compound; space group; case; theory; remark; result; observed
intermetallic V5Pd; Cmmm, #65; -; PET-OMAD-S (machine-learned potential); -; bulk modulus B 189 GPa; -
ordered Cd0.4Zn0.6Te; I-4m2, #119; -; PBEsol; -; CBM effective mass 0.07 m₀; -
Sr2SeH2; I4/mmm, #139; -; PBE0; -; calculated E_g 3.82 eV; -
W5Pt; Cmmm; -; PBEsol; without LO-TO splitting; ω_max(Γ) 203 cm⁻¹; -
CdCuAgGeSe4; I-4, #82; -; HSE06; -; E_form -0.44 eV/atom; -
zinc-blende InN; -; ε_biax = -2.4% in the (001) plane; PBEsol; -; "lowest optical-branch frequency at the BZ center (negative for an imaginary mode) 453.7 cm⁻¹; average lattice thermal conductivity at 300 K 114.9 W/(m·K); phonon thermal conductivity κ_ph in the plane normal to c at 300 K 110.3 W/(m·K); c-axis phonon thermal conductivity κ_ph at T = 300 K 124.1 W/(m·K); average lattice thermal conductivity of the isotopically pure crystal at 300 K 116.1 W/(m·K)"; "unstrained InN (P63mc): thermal conductivity = 120 W/(m K) (295 K); unstrained InN (wurtzite, P63mc): thermal conductivity = 1 W/(cm K) (300 K)"
intermetallic ScCo4Zn; F-43m, #216; -; MS-B86bl; -; "electronic density of states near the Fermi level (within about 0.2 eV) 1.056 states/eV per atom; near-E_F spin polarization -66.51 %; largest local magnetic moment (spin contribution) 1.526 μ_B"; -
ordered HfPtZn0.5Hg0.5; P-1, #2; -; MACE-MPA-0 (machine-learned potential); -; highest Γ-point phonon frequency of the simulation cell 201.4 cm⁻¹; -
RbHCl2; I4/mcm, #140; -; PBEsol; -; ε(0) 7.3; -
RbNaCaH4; I4mm; -; HISS+SOC; -; calculated minimum vertical band gap 4.716 eV; -
Ta3MoGa2C2 (tantalum molybdenum gallium carbide); P3m1, #156; -; r2SCAN; -; "phonon-limited basal-plane resistivity at 300 K 19.34 micro-ohm cm; phonon contribution to the c-axis resistivity at 300 K 111.0 micro-ohm cm; dimensionless electron–phonon coupling λ_el-ph 0.503; electron mean free path at 300 K 5.693 nm"; -
ScZrSnN (scandium zirconium tin nitride); P63mc, #186; in the ScTiSnN lattice; r2SCAN; -; electronic density of states near the Fermi level (within about 0.2 eV) 0.342 states/eV per atom; -